Computed values

| compound | symmetry | case | functional | remark | maximum zone-center phonon frequency (no LO-TO splitting) [1/cm] | expt. |
|---|---|---|---|---|---|---|
| wurtzite GaSb | P63mc | - | GGA-PBE | without LO-TO splitting | 213 | GaSb (F-43m): highest zone-centre phonon 226 cm⁻¹ (by Raman scattering, on a bulk sample) |
| Ba$_{3}$GeSe$_{4}$ | P4/mmm | - | PET-OMAD-S (machine-learned potential) | without LO-TO splitting | 195 | - |
| Ga$_{2}$TeSe | R3m | - | PET-OMAD-S+D3(BJ) (machine-learned potential) | without LO-TO splitting | 294 | - |
| carbon (C) | - | freestanding sheet | AM05 | without LO-TO splitting | 1588 | - |
| CdAu | P6$_{3}$/mmc | - | GGA-PBEsol | without LO-TO splitting | 175 | - |
| AlPdCuAg | F-43m | - | r²SCAN | without LO-TO splitting | 253 | - |
| CuAl$_{2}$ | P-3m1 | +4.5% (11-20) biaxial strain | EAM (force field) | doubtful: it relaxed to a cell whose proportions differ from the given one's by over 8%; without LO-TO splitting | 235 | - |
| lonsdaleite germanium | - | +3.6% biaxial strain in (10-10), no Poisson relaxation | GGA-PBEsol | without LO-TO splitting | 270 | unstrained Ge (4-layer polytype, P63/mmc): highest zone-centre phonon 299 cm⁻¹ (powder, Raman) |
| SiGe | P3m1 | under uniaxial strain of +3.6% in the [11-20] direction | GGA-PBEsol | without LO-TO splitting | 468 | Si0.5Ge0.5 (diamond-type random alloy, Fd-3m): highest zone-centre phonon 490 cm⁻¹ (film, 300 K, Raman scattering) |
| AlInYN$_{3}$ | P3m1 | - | PET-OMat-S (machine-learned potential) | without LO-TO splitting | 611 | - |
| NbTaSiGe | Pmm2 | - | PET-OMAD-S (machine-learned potential) | without LO-TO splitting | 412 | - |
| D022 TiAl3 | I4/mmm | - | GGA-PBEsol | without LO-TO splitting | 350 | - |
| In$_{2}$GeSiO$_{7}$ | Cm | - | MACE-MPA-0 (machine-learned potential) | without LO-TO splitting | 1009 | - |
| GaIn$_{2}$P$_{3}$ | Imm2 | under uniaxial strain of +1.6% in the [010] direction | PET-OMAD-S (machine-learned potential) | without LO-TO splitting | 348 | - |
| platinum disulfide (PtS$_{2}$) | P-3m1 | under uniaxial strain of +0.8% in the [1-100] direction | GFN1-xTB (tight binding) | without LO-TO splitting | 447 | PtS2 (P-3m1): highest zone-centre phonon 343 cm⁻¹ (film, Raman) |
| ScGaN2 | P3m1 | on the lattice of InGaN2 | r²SCAN | without LO-TO splitting | 607 | - |
| GeSi2 | I-4m2 | - | LDA | without LO-TO splitting | 488 | - |
| YHg | Pm-3m | +2% biaxial strain in the (001) plane, other dimensions held | PET-OMat-S (machine-learned potential) | without LO-TO splitting | 80 | - |
| GaInS$_{2}$ | R3m | - | MACE-MPA-0+D3(BJ) (machine-learned potential) | without LO-TO splitting | 322 | - |
| 1T-hafnium diselenide | P-3m1 | - | SevenNet-0+D3(BJ) (machine-learned potential) | without LO-TO splitting | 204 | - |
| CaZrO3 | P3m1 | - | LDA | without LO-TO splitting | 630 | - |
| Al$_{2}$GaP$_{3}$ | P3m1 | - | GGA-PBEsol | without LO-TO splitting | 441 | - |
| Mo$_{2}$NbCN$_{2}$ | P-6m2 | - | PET-OMAD-S (machine-learned potential) | without LO-TO splitting | 662 | - |
| NbAlPb$_{2}$O$_{6}$ | Amm2 | - | MACE-MPA-0 (machine-learned potential) | without LO-TO splitting | 649 | - |
| rutile germanium dioxide | P4$_{2}$/mnm | under uniaxial strain of +1% in the [001] direction | LDA | without LO-TO splitting | 849 | unstrained GeO2 (rutile, P42/mnm): highest zone-centre phonon 870 cm⁻¹ (single crystal, nonpolarized backscattering Raman) |
| BiRbTl$_{2}$I$_{6}$ | Fm-3m | - | GGA-PBEsol | without LO-TO splitting | 134 | - |
| C₂CoNi | Amm2, orthorhombic | - | MACE-MPA-0 (machine-learned potential) | without LO-TO splitting | 971 | - |
| Al$_{2}$AsSb | P4/mmm | at 1 gigapascals | PET-OMAD-S (machine-learned potential) | without LO-TO splitting | 276 | - |
| In3GaSb2P2 | Cmm2 | at 2 GPa | GGA-PBEsol | without LO-TO splitting | 309 | - |
| In$_{2}$PSb | R3m | - | MACE-MPA-0 (machine-learned potential) | without LO-TO splitting | 277 | - |
| L10 CuNi | P4/mmm | - | CHGNet 0.3.0 (machine-learned potential) | without LO-TO splitting | 217 | - |
| Sr$_{2}$BrI$_{3}$ | P3m1 | - | BLYP+D3 | without LO-TO splitting | 154 | - |